## rocksalt CTa [#225], pressure: 3 GPa
RPBE results
average volume per atom: 11.2 Å3/atom
observed: CTa (Fm-3m) at ambient pressure: volume 11.04 Å³/atom (diffraction)